Benchmark for beta-Si3N4 (P63/m)

### Shear modulus
| source | value | notes |
|---|---|---|
| PET-MAD-S 1.6 (machine-learned potential) | 122.7 GPa | calculated |
| r2SCAN+rVV10 | 130 GPa | calculated |
| CHGNet 0.3.0 (machine-learned potential) | 92.55 GPa | calculated |
| PET-OMAD-S (machine-learned potential) | 107.5 GPa | calculated |
| PBE | 119.9 GPa | calculated |
| r2SCAN | 131 GPa | calculated |
| HSE06 | 130.6 GPa | calculated |
| non-SCC DFTB (tight binding) | 106.3 GPa | calculated |
| PET-OMat-S (machine-learned potential) | 117.8 GPa | calculated |
| PBEsol | 117.9 GPa | calculated |
| PET-OMat-S+D3(BJ) (machine-learned potential) | 117.8 GPa | calculated |
| expt. | 121 GPa | ceramic, hot-pressed NC-132, with sintering additive, uncorroded |

### Electronic dielectric constant
| source | value | notes |
|---|---|---|
| r2SCAN | 4 | calculated |
| HSE06 | 3.93 | calculated |
| PBE+D3(BJ) | 4.249 | calculated |
| RPBE | 4.223 | calculated |
| LDA | 4.262 | calculated |
| r2SCAN+D3(BJ) | 4.005 | calculated |
| PBEsol | 4.311 | calculated |
| PBE+D3 | 4.244 | calculated |
| PBE | 4.267 | calculated |
| BLYP | 4.14 | calculated |
| PBEsol+D3(BJ) | 4.311 | calculated |
| r2SCAN+D4 | 3.997 | calculated |
| r2SCAN+rVV10 with independent particles and HSE06's gap | 3.83 | calculated |
| r2SCAN shifted to the HSE06 gap | 3.82 | calculated |
| expt. | 4 | - |

### Bulk modulus
| source | value | notes |
|---|---|---|
| PET-OMat-S+D3(BJ) (machine-learned potential) | 239.7 GPa | calculated |
| PET-OMAD-S (machine-learned potential) | 236.2 GPa | calculated |
| PET-OMat-S (machine-learned potential) | 231.1 GPa | calculated |
| PBEsol | 242.2 GPa | calculated |
| PBE | 233.7 GPa | calculated |
| non-SCC DFTB (tight binding) | 315.2 GPa | calculated |
| PET-MAD-S 1.6 (machine-learned potential) | 236.9 GPa | calculated |
| CHGNet 0.3.0 (machine-learned potential) | 191.9 GPa | calculated |
| r2SCAN+rVV10 | 257 GPa | calculated |
| HSE06 | 257 GPa | calculated |
| r2SCAN | 255 GPa | calculated |
| expt. | 259 GPa | single crystal, from elastic constants measured by Brillouin scattering |
| expt. | 234 GPa | β, ceramic, hot-pressed, textured |
| expt. | 270 GPa | equation of state |

### Grüneisen parameter at 300 K
| source | value | notes |
|---|---|---|
| r2SCAN | 0.4 | calculated |
| expt. | 0.63 | β, high temperature |
| expt. | 0.72 | β |